DFT results

HSE06+D3 predicts that CdI2-type SiS2 (space group P-3m1) has a calculated band-gap energy of 2.26 eV.
GW (G0W0@HSE06) gives MgHg₂ZnTe₄ (space group Pmm2, No. 25) a calculated band-gap energy of 1.32 eV.
evGW@r2SCAN predicts that Rb₂NaLiSe₂ (space group P4̄m2, No. 115) has a calculated band-gap energy of 4.61 eV.
DFT (LDA) predicts that Hf₃Se₂S₃Te (space group P1, No. 1) has a calculated band-gap energy of 0.37 eV.
In the lab, unstrained TiN (rock-salt (B1), Fm-3m) shows a band gap of 0 eV (a metal, no gap). HSE12 predicts that TiN (titanium mononitride) (space group Cmcm, No. 63) (constrained to the MoN lattice) has a calculated band-gap energy of 0.00 eV.
MS-PBEl gives SnPt₂Se₆ (space group R3̄, No. 148) a calculated band-gap energy of 0.60 eV.
Measurements on unstrained Sr2SnO4 (Cmce) find an optical gap of 4.6 eV (roughly, at an unstated temperature, by optical absorption). hybrid DFT (HSE06) predicts that Sr2SnO4 (space group Pbam) (on the lattice of Ca2SnO4) has a calculated band-gap energy of 4.64 eV.
DFT (PBEsol) predicts that Ga₃NP₂ (space group C222, No. 21) (constrained to the Al₃NP₂ lattice) (remark: doubtful: the gap is so narrow that the bands may be crossed or inverted) has a calculated band-gap energy of 0.14 eV.
MS0 gives BaSrSn (space group P4/nmm, No. 129) (constrained to the BaCaSn lattice) (remark: doubtful: the gap is so narrow that the bands may be crossed or inverted) a calculated band-gap energy of 0.10 eV.
r2SCANh gives Ga2AlNP2 (space group Imm2) (at 2 GPa) a calculated band-gap energy of 1.29 eV.
hybrid DFT (HSE06) gives Zn6S5Se (space group P31m) a calculated band-gap energy of 3.26 eV.
hybrid DFT (HSE06) gives CsHF (space group C2/m, No. 12) (uniaxially strained by +1.5% along [100], zero transverse strain) a calculated band-gap energy of 7.30 eV.
hybrid DFT (HSE06) predicts that MgCdHg₂Te₄ (space group Pm, No. 6) has a calculated band-gap energy of 1.06 eV.
Measurements on unstrained MgSe (zinc blende, F-43m) find a band gap of 4.05 eV (300 K). DFT (PBEsol) gives B4 magnesium selenide (ε_[112̄0] = -0.75%, uniaxial) a calculated band-gap energy of 2.54 eV.
HSE03 gives PdNi₂Tl (space group P4/mmm, No. 123) a calculated band-gap energy of 0.00 eV.
hybrid DFT (HSE06) predicts that Si3Sn (space group I4/mmm) has a calculated band-gap energy of 0.00 eV.
evGW0@r2SCAN predicts that CaMg₂AsSb (space group P3m1, No. 156) has a calculated band-gap energy of 2.05 eV.
rSCAN predicts that ZrPtZn (space group P6̄2m, No. 189) has a calculated band-gap energy of 0.00 eV.
In experiments on NbRh (phase not stated) at ambient pressure, the band gap is 0 eV (a metal, no gap). DFT (r2SCAN) gives NbRh (space group P2/m, No. 10) (pressure: 6 GPa) a calculated band-gap energy of 0.00 eV.
hybrid DFT (HSE06) predicts that Zr₆PtSb₂ (space group P6̄2m, No. 189) ((112̄0) in-plane biaxial strain of +3.6%) has a calculated band-gap energy of 0.00 eV.
DFT (PBEsol) gives LaPtAl₄Ge₂ (space group R3̄m, No. 166) (constrained to the LaNiAl₄Ge₂ lattice) a calculated band-gap energy of 0.00 eV.
HISS predicts that Lu₂AsBi (space group R3̄m, No. 166) ((0001) in-plane biaxial strain of +1.2%) has a calculated band-gap energy of 0.00 eV.
r2SCAN+D3(BJ)-ATM gives LaYO₂BrI (space group Imm2, No. 44) a calculated band-gap energy of 4.12 eV.
DFT (r2SCAN) predicts that AlHfBi (space group P4/nmm, No. 129) has a calculated band-gap energy of 0.00 eV.